DFT-r2SCAN run on Y4Ga2O [I4/mmm] finished: volume = 23 Å^3/atom
DFT-r2SCAN run on Ti4VGa5 [P4/mmm] finished: volume = 15 Å^3/atom
DFT-r2SCAN run on SnV3S6 [P6322] finished: volume = 19 Å^3/atom
r2SCAN+U run on CuMn7(PO4)12 [P1] finished: volume = 11 Å^3/atom
r2SCAN+rVV10 run on La6Sb3Te2Se [C2/m] finished: volume = 33 Å^3/atom
DFT-r2SCAN run on Ca2Cu4Zn3Al [P-4m2] finished: volume = 17 Å^3/atom
DFT-r2SCAN run on La2ScHfP4 [P2/m] finished: volume = 23 Å^3/atom
r2SCAN+rVV10 run on Ba4P2S [Fd-3m] finished: volume = 42 Å^3/atom
r2SCAN+U run on NaMn2Mo2O10H3 [C2/m] finished: volume = 12 Å^3/atom
DFT-r2SCAN run on CoPtCu [Pmmn] finished: volume = 13 Å^3/atom
DFT-r2SCAN run on Sr4ZnSn8 [Pmm2] finished: volume = 31 Å^3/atom
r2SCAN+rVV10 run on Na5NpSe6 [C2/m] finished: volume = 25 Å^3/atom
DFT-r2SCAN run on BaCmF5 [C2/c] finished: volume = 16 Å^3/atom
DFT-r2SCAN run on Rb2Ni2CoS4 [Fmmm] finished: volume = 22 Å^3/atom
DFT-r2SCAN run on Y3Pd2AuIn3 [P-62m] finished: volume = 22 Å^3/atom
DFT-r2SCAN run on calcium tellurate [I41/a] finished: volume = 13 Å^3/atom; vs lab value: CaTeO4 (Pna21): volume 16.87 Å³/atom (293 K, diffraction)